Compound  Space group  System  Method  Remark  Result  expt.
InSc₅GaN₇  Cm  -  DFT (PBEsol)  -  mean atomic volume 11.2 Å3/atom  -
Be2Zn2SeSTe2  P3m1  -  GLLB-SC  doubtful  electron effective mass m* 0.59 m₀  -
zinc telluride  F4̄3m  -  DFT-LDA  -  mean atomic volume 27.1 Å3/atom  volume = 28.08 Å³/atom (diffraction)
HfZrSnS₆  P3m1  -  PBE+D3(BJ)  -  electron effective mass m* 0.54 m₀  -
GdGa₂AlO₆  Cm  -  MACE-MPA-0 (machine-learned potential)  -  bulk modulus K 123 GPa  -
ordered In₀.₇₅Al₀.₂₅N  C2/m  uniaxial strain ∥ [001]: +2%, transverse dimensions constant  HSE06@PBE  -  computed bandgap 1.40 eV  -
ordered Hf₀.₅Zr₀.₅C  Cm  -  r2SCAN meta-GGA  -  mean atomic volume 12.8 Å3/atom  -
Mn₃Sn  P6₃/mmc  spin-polarized, FM  DFT (PBE)  -  mean atomic volume 13.9 Å3/atom  Mn3Sn (P63/mmc): volume = 15.77 Å³/atom (diffraction)
CoAl₂  P3̄m1  NM calculation  DFT (PBEsol)  doubtful: it includes the strain energy of another functional's geometry  energy difference ΔE relative to the calculation started from ferromagnetic (FM) order 6.66 meV per Co atom  -
anatase-type zirconia  I4₁/amd  +1% (001) biaxial strain  DFT (PBEsol)  -  ΔE vs. the undeformed cell 2.121 meV/atom; average in-plane stress (tensile positive) 2.544 GPa  -
ErTlSe₂  R3̄m  -  PW91  -  electronic density of states near the Fermi level (within about 0.2 eV) 3.901 states/eV per atom; average electron speed at the Fermi level 0.428 10⁵ m/s; DOS spin polarization near E_F -96.41 %; largest local magnetic moment (spin contribution) 2.614 Bohr magnetons  -
ordered Ge₀.₄Si₀.₆  Cm  under an applied pressure of 3 GPa  GFN1-xTB (tight binding)  -  hole effective mass m_h* harmonically averaged over directions 0.215 m₀  -
TaRuO₄  Cmmm  -  DFT (PBE)  -  electronic density of states near the Fermi level (within about 0.2 eV) 0.616 states/eV per atom; DOS spin polarization near E_F -25.95 %; largest local magnetic moment (spin contribution) 0.327 Bohr magnetons  -
alpha-iron  -  under an applied pressure of 2 GPa  DFT (PBE)  -  c12 161.5 GPa; c44 105.6 GPa; largest local magnetic moment (spin contribution) 2.166 Bohr magnetons; Hill-averaged Poisson ratio 0.313; aggregate compressional wave velocity V_P 6.270 km s⁻¹; isotropic aggregate V_S 3.273 km s⁻¹  Fe (Im-3m) at ambient pressure: Poisson's ratio = 0.3 (298 K), longitudinal speed of sound = 5957 m/s (293 K), transverse speed of sound = 3.25 km/s; Fe (bcc, Im-3m) at ambient pressure: ordered moment = 2.2 μB (for Fe, 0 K, neutron diffraction); Fe (α (ferrite), Im-3m) at ambient pressure: C44 = 116 GPa (single crystal); Fe (α, Im-3m) at ambient pressure: C12 = 135 GPa (single crystal, 298 K)
PbSnHgS₃  I4mm  -  PET-OMAD-S (machine-learned potential)  -  lowest Γ-point phonon frequency excluding acoustic modes (imaginary reported as negative) -41.22 cm^-1  -
strontium peroxide  I4/mmm  in the BaO₂ lattice  optB88-vdW  -  hole effective mass m_h* harmonically averaged over directions 2.475 m₀  -